Computed values

## Hf$_3$Ru$_2$Ir in #123
DFT-PBEsol results
elastic tensor component C$_{33}$: 354.6 GPa
elastic tensor component C$_{44}$: 81.85 GPa
ν$_{VRH}$: 0.336
longitudinal wave velocity of the polycrystalline aggregate: 4.569 km/s
transverse acoustic velocity v$_T$ in polycrystalline form: 2.272 km/s
Debye characteristic temperature from elastic data: 296.9 K

## LaRuGe in #129
DFT-PBEsol results
elastic tensor component C$_{33}$: 98.86 GPa
elastic tensor component C$_{44}$: 18.78 GPa
ν$_{VRH}$: 0.295
longitudinal wave velocity of the polycrystalline aggregate: 4.012 km/s
transverse acoustic velocity v$_T$ in polycrystalline form: 2.162 km/s
Debye characteristic temperature from elastic data: 258.8 K

## TiNbAl$_2$ in #123, superlattice, 1/1 stacking
BLYP results
elastic tensor component C$_{33}$: 172.6 GPa
elastic tensor component C$_{44}$: 90.06 GPa
ν$_{VRH}$: 0.293
longitudinal wave velocity of the polycrystalline aggregate: 6.360 km/s
transverse acoustic velocity v$_T$ in polycrystalline form: 3.440 km/s
Debye characteristic temperature from elastic data: 444.1 K

## dimolybdenum carbide (Mo$_2$C) in #164
DFT-HSE06 results
elastic tensor component C$_{33}$: 536.0 GPa
elastic tensor component C$_{44}$: 157.6 GPa
ν$_{VRH}$: 0.262
longitudinal wave velocity of the polycrystalline aggregate: 7.623 km/s
transverse acoustic velocity v$_T$ in polycrystalline form: 4.332 km/s
Debye characteristic temperature from elastic data: 622.1 K
measured: Mo2C (Pbcn): Poisson's ratio = 0.264 (ultrasonic pulse-echo), longitudinal speed of sound = 6.906 km/s (polycrystal, ultrasonic pulse-echo), transverse speed of sound = 3.905 km/s (polycrystal, ultrasonic pulse-echo); MoC0.5 (alloy, β): Debye temperature = 492 K (calorimetric, computed per mole of metal atoms, not per mole of all atoms, low-temperature specific heat)

## SrFeCoP$_2$ in #119
DFT-PBEsol results
elastic tensor component C$_{33}$: 112.8 GPa
elastic tensor component C$_{44}$: 54.19 GPa
highest Γ-point phonon frequency of the simulation cell: 418.1 cm-1
ν$_{VRH}$: 0.236
longitudinal wave velocity of the polycrystalline aggregate: 5.856 km/s
transverse acoustic velocity v$_T$ in polycrystalline form: 3.441 km/s

## Ba$_8$PbGeP$_2$ in #123, superlattice, 1/1 stacking
DFT-HSE06 results
elastic tensor component C$_{33}$: 56.43 GPa
elastic tensor component C$_{44}$: 7.57 GPa
ν$_{VRH}$: 0.296
longitudinal wave velocity of the polycrystalline aggregate: 2.969 km/s
transverse acoustic velocity v$_T$ in polycrystalline form: 1.598 km/s
Debye characteristic temperature from elastic data: 152.8 K

## VCrN in #162, superlattice, 2/2 stacking
DFT-PBEsol results
elastic tensor component C$_{33}$: 452.2 GPa
elastic tensor component C$_{44}$: 173.5 GPa
ν$_{VRH}$: 0.282
longitudinal wave velocity of the polycrystalline aggregate: 8.755 km/s
transverse acoustic velocity v$_T$ in polycrystalline form: 4.827 km/s
Debye characteristic temperature from elastic data: 749.9 K

## AlB2-type HfB2 in P6/mmm
optB88-vdW results
elastic tensor component C$_{33}$: 444.2 GPa
elastic tensor component C$_{44}$: 254.8 GPa
ν$_{VRH}$: 0.143
longitudinal wave velocity of the polycrystalline aggregate: 7.148 km/s
transverse acoustic velocity v$_T$ in polycrystalline form: 4.615 km/s
Debye characteristic temperature from elastic data: 700.8 K
measured: Poisson's ratio = 0.12 (298 K), Debye temperature = 550 K

## CoIr$_2$Si$_2$ in #164
DFT-PBEsol results
elastic tensor component C$_{33}$: 437.7 GPa
elastic tensor component C$_{44}$: 128.7 GPa
highest Γ-point phonon frequency of the simulation cell: 397.1 cm-1
ν$_{VRH}$: 0.300
longitudinal wave velocity of the polycrystalline aggregate: 5.605 km/s
transverse acoustic velocity v$_T$ in polycrystalline form: 2.995 km/s

## CsRbMg2Sb2 in P4mm
DFT-r2SCAN results
elastic tensor component C$_{33}$: 25.70 GPa
elastic tensor component C$_{44}$: 7.32 GPa
ν$_{VRH}$: 0.246
longitudinal wave velocity of the polycrystalline aggregate: 3.022 km/s
transverse acoustic velocity v$_T$ in polycrystalline form: 1.754 km/s
Debye characteristic temperature from elastic data: 176.1 K

## RhAuIn4 in P4/mmm
DFT-PBEsol results
elastic tensor component C$_{33}$: 121.6 GPa
elastic tensor component C$_{44}$: 29.14 GPa
ν$_{VRH}$: 0.368
longitudinal wave velocity of the polycrystalline aggregate: 3.635 km/s
transverse acoustic velocity v$_T$ in polycrystalline form: 1.659 km/s
Debye characteristic temperature from elastic data: 198.9 K

## gamma-TiAl in P4/mmm
BEEF-vdW results
elastic tensor component C$_{33}$: 170.2 GPa
elastic tensor component C$_{44}$: 115.0 GPa
ν$_{VRH}$: 0.247
longitudinal wave velocity of the polycrystalline aggregate: 7.375 km/s
transverse acoustic velocity v$_T$ in polycrystalline form: 4.276 km/s
Debye characteristic temperature from elastic data: 558.8 K
measured: TiAl (γ, P4/mmm): Poisson's ratio = 0.238

## Pd$_2$S in #194
DFT-r2SCAN results
elastic tensor component C$_{33}$: 218.7 GPa
elastic tensor component C$_{44}$: 61.12 GPa
ν$_{VRH}$: 0.382
longitudinal wave velocity of the polycrystalline aggregate: 4.785 km/s
transverse acoustic velocity v$_T$ in polycrystalline form: 2.093 km/s
Debye characteristic temperature from elastic data: 279.8 K

## barium disilicide (BaSi$_2$) in #191
DFT-r2SCAN results
elastic tensor component C$_{33}$: 108.5 GPa
elastic tensor component C$_{44}$: 48.55 GPa
ν$_{VRH}$: 0.283
longitudinal wave velocity of the polycrystalline aggregate: 4.648 km/s
transverse acoustic velocity v$_T$ in polycrystalline form: 2.558 km/s
Debye characteristic temperature from elastic data: 290.3 K
measured: BaSi2 (Pnma): longitudinal speed of sound = 4.1 km/s (measured sound velocity), Debye temperature = 260 K

## 1T-platinum diselenide in #164
rev-vdW-DF2 results
elastic tensor component C$_{33}$: 45.02 GPa
elastic tensor component C$_{44}$: 35.85 GPa
ν$_{VRH}$: 0.242
measured: PtSe2 (layered, P-3m1): C33 = 31.8 GPa (film, low-frequency Raman and coherent phonon spectroscopy)

## zinc metasilicate (ZnSiO$_3$) in #161
DFT-PBEsol results
elastic tensor component C$_{33}$: 380.6 GPa
elastic tensor component C$_{44}$: 127.4 GPa
highest Γ-point phonon frequency of the simulation cell: 812.6 cm-1
optical transition energy (median): 11.35 eV
ν$_{VRH}$: 0.255
longitudinal wave velocity of the polycrystalline aggregate: 8.918 km/s

## MoSi2-type Au2Al in I4/mmm
DFT-PBEsol results
elastic tensor component C$_{33}$: 220.4 GPa
elastic tensor component C$_{44}$: 47.69 GPa
ν$_{VRH}$: 0.405
longitudinal wave velocity of the polycrystalline aggregate: 3.682 km/s
transverse acoustic velocity v$_T$ in polycrystalline form: 1.469 km/s
Debye characteristic temperature from elastic data: 196.0 K

## CdTiGa2 in P4/mmm
DFT-r2SCAN results
elastic tensor component C$_{33}$: 187.8 GPa
elastic tensor component C$_{44}$: 44.28 GPa
ν$_{VRH}$: 0.279
longitudinal wave velocity of the polycrystalline aggregate: 4.827 km/s
transverse acoustic velocity v$_T$ in polycrystalline form: 2.673 km/s
Debye characteristic temperature from elastic data: 346.9 K

## CsZnAs in #194
DFT-PBEsol results
elastic tensor component C$_{33}$: 52.50 GPa
elastic tensor component C$_{44}$: 14.69 GPa
ν$_{VRH}$: 0.226
longitudinal wave velocity of the polycrystalline aggregate: 3.530 km/s
transverse acoustic velocity v$_T$ in polycrystalline form: 2.101 km/s
Debye characteristic temperature from elastic data: 223.2 K

## ZrWSe$_4$ in #160, superlattice, 1/1 stacking
GFN1-xTB (tight binding) results
remark: doubtful: it relaxed to a cell whose proportions differ from the given one's by over 8%
elastic tensor component C$_{33}$: 68.61 GPa
elastic tensor component C$_{44}$: 6.30 GPa
ν$_{VRH}$: 0.324

## Pt$_2$Al in #139
optPBE-vdW results
elastic tensor component C$_{33}$: 235.4 GPa
elastic tensor component C$_{44}$: 56.82 GPa
ν$_{VRH}$: 0.372
longitudinal wave velocity of the polycrystalline aggregate: 4.155 km/s
transverse acoustic velocity v$_T$ in polycrystalline form: 1.873 km/s
Debye characteristic temperature from elastic data: 254.4 K

## SrCaAg2AsP in P-3m1, 2 + 2 superlattice
DFT-r2SCAN results
elastic tensor component C$_{33}$: 77.55 GPa
elastic tensor component C$_{44}$: 30.85 GPa
ν$_{VRH}$: 0.253
longitudinal wave velocity of the polycrystalline aggregate: 4.491 km/s
transverse acoustic velocity v$_T$ in polycrystalline form: 2.581 km/s
Debye characteristic temperature from elastic data: 300.8 K

## bismuth selenoiodide (BiSeI) in #186
optPBE-vdW results
elastic tensor component C$_{33}$: 20.31 GPa
elastic tensor component C$_{44}$: 5.89 GPa
ν$_{VRH}$: 0.279

## YBiO3 in P-3m1, 2 + 2 superlattice
DFT-r2SCAN results
elastic tensor component C$_{33}$: 169.5 GPa
elastic tensor component C$_{44}$: 55.52 GPa
ν$_{VRH}$: 0.377
longitudinal wave velocity of the polycrystalline aggregate: 4.904 km/s
transverse acoustic velocity v$_T$ in polycrystalline form: 2.177 km/s
Debye characteristic temperature from elastic data: 300.0 K

## BaCa$_2$Mg in #99
DFT-HSE06 results
elastic tensor component C$_{33}$: 17.55 GPa
elastic tensor component C$_{44}$: 12.40 GPa
ν$_{VRH}$: 0.303
longitudinal wave velocity of the polycrystalline aggregate: 3.317 km/s
transverse acoustic velocity v$_T$ in polycrystalline form: 1.765 km/s
Debye characteristic temperature from elastic data: 167.3 K

## MoPd2 in I4/mmm
DFT-PBEsol results
elastic tensor component C$_{33}$: 350.6 GPa
elastic tensor component C$_{44}$: 126.3 GPa
ν$_{VRH}$: 0.302
longitudinal wave velocity of the polycrystalline aggregate: 5.664 km/s
transverse acoustic velocity v$_T$ in polycrystalline form: 3.018 km/s
Debye characteristic temperature from elastic data: 410.5 K

## Hf3Zr3Ru4Ir2 in P4/mmm, 1 + 1 superlattice
DFT-PBEsol results
elastic tensor component C$_{33}$: 332.3 GPa
elastic tensor component C$_{44}$: 71.55 GPa
ν$_{VRH}$: 0.340
longitudinal wave velocity of the polycrystalline aggregate: 4.841 km/s
transverse acoustic velocity v$_T$ in polycrystalline form: 2.384 km/s
Debye characteristic temperature from elastic data: 310.6 K

## Ca2MgBeSb2H2 in P3m1, 1 + 1 superlattice
DFT-PBEsol results
elastic tensor component C$_{33}$: 52.78 GPa
elastic tensor component C$_{44}$: 30.74 GPa
ν$_{VRH}$: 0.251
longitudinal wave velocity of the polycrystalline aggregate: 4.539 km/s
transverse acoustic velocity v$_T$ in polycrystalline form: 2.617 km/s
Debye characteristic temperature from elastic data: 323.5 K

## MgAs$_2$ in #98
DFT-r2SCAN results
elastic tensor component C$_{33}$: 90.26 GPa
elastic tensor component C$_{44}$: 27.17 GPa
ν$_{VRH}$: 0.294

## NbW$_2$Al in #123
DFT-PBEsol results
elastic tensor component C$_{33}$: 251.2 GPa
elastic tensor component C$_{44}$: 144.6 GPa
ν$_{VRH}$: 0.348
longitudinal wave velocity of the polycrystalline aggregate: 5.061 km/s
transverse acoustic velocity v$_T$ in polycrystalline form: 2.441 km/s
Debye characteristic temperature from elastic data: 325.5 K

## bct tin in #139
DFT-PBEsol results
elastic tensor component C$_{33}$: 73.56 GPa
elastic tensor component C$_{44}$: 14.98 GPa
ν$_{VRH}$: 0.394
measured: Sn (I41/amd): Poisson's ratio = 0.34 (polycrystal, rolled)

## palladium ditelluride (PdTe$_2$) in #164
HSE06+D3(BJ) results
elastic tensor component C$_{33}$: 97.21 GPa
elastic tensor component C$_{44}$: 18.60 GPa
ν$_{VRH}$: 0.357
longitudinal wave velocity of the polycrystalline aggregate: 3.641 km/s
transverse acoustic velocity v$_T$ in polycrystalline form: 1.715 km/s
Debye characteristic temperature from elastic data: 202.6 K
measured: Debye temperature = 202 K (trigonal CdI2 type, single crystal, calorimetric, thermal relaxation calorimetry)